Simulation summary

- monoclinic Ag2GeS3 in Cc, monoclinic: MN15 calculated bandgap energy 3.1 eV [measured: Ag2GeS3 (Cmc21): band gap 1.98 eV (optical absorption edge)]
- monoclinic Ca2N2Sn in C2/m, monoclinic: PBEsol calculated bandgap energy 0.0 eV
- tetragonal FeMnNi9Pt in P4mm, tetragonal, -3.6% biaxial strain in the (001) plane: WC calculated bandgap energy 0.0 eV
- monoclinic C2H8FN4O4P in Cc, monoclinic, -2.4% uniaxial strain along [001]: HSE06+D3 calculated bandgap energy 6.7 eV
- monoclinic Cu3Sb4 in C2/m, monoclinic, at 7.5 GPa: PBEsol calculated bandgap energy 0.0 eV
- rhombohedral Hg3Mg2SSe4 in R3m, rhombohedral: HSE12s calculated bandgap energy 0.9 eV
- tetragonal BaCu2P2 in P4/nmm, tetragonal, +3% biaxial strain in the (001) plane: r2SCAN calculated bandgap energy 0.0 eV
- monoclinic Ge2I6Sr in C2/m, monoclinic, -2% biaxial strain in the (001) plane: evGW0@r2SCAN calculated bandgap energy 3.5 eV
- tetragonal NiTiZn5 in P4/mmm, tetragonal, +1.6% biaxial strain in the (001) plane: PBEsol calculated bandgap energy 0.0 eV
- Ti4N3O in Cmmm: HSE12s calculated bandgap energy 0.0 eV
- trigonal Ge2Te3 in P-31m, trigonal, +1% uniaxial strain along [0001]: TASK calculated bandgap energy 0.0 eV
- tetragonal AlInNi2Ta2 in P-4m2, tetragonal: HSE06 calculated bandgap energy 0.2 eV